Simulation summary

Crystal & Symmetry & Case & Functional & Remark & Maximum zone-center phonon frequency (no LO-TO splitting) [cm⁻¹] & measured \\
\hline
Pb2TiSnO6 & P4/mmm & - & PBE & without LO-TO splitting & 674 & - \\
TaMoRu3Co3 & Pm & - & SevenNet-l3i5 (machine-learned potential) & without LO-TO splitting & 240 & - \\
NbFe3 & Fm-3m & on the lattice of NbW3 & PBEsol & without LO-TO splitting & 168 & - \\
TaWCr2P4 & Amm2 & - & PET-OMat-S (machine-learned potential) & without LO-TO splitting & 416 & - \\
SnTiSi2O8 & Cmmm & - & rigid-ion Morse (force field) & without LO-TO splitting & 949 & - \\
SnSi5C4Ge2 & P3m1 & - & GFN1-xTB (tight binding) & without LO-TO splitting & 826 & - \\
tetragonal PbO & - & (001)-plane biaxial strain: -0.5% & PET-OMat-S+D3(BJ) (machine-learned potential) & without LO-TO splitting & 407 & - \\
SnGe4Pb & P3m1 & - & PBE & without LO-TO splitting & 230 & - \\
LiSbTe2 & R-3m & - & MACE-MPA-0 (machine-learned potential) & without LO-TO splitting & 197 & - \\
ScLaBiAlO6 & R3 & - & SevenNet-l3i5 (machine-learned potential) & without LO-TO splitting & 591 & - \\
2H-CuGaO2 & P6_3/mmc & - & PBE & without LO-TO splitting & 717 & CuGaO2 (rhombohedral delafossite, R-3m): highest zone-centre phonon 729 cm⁻¹ (Raman spectroscopy) \\
TaNbC2 & P4/mmm & - & PBEsol & without LO-TO splitting & 623 & - \\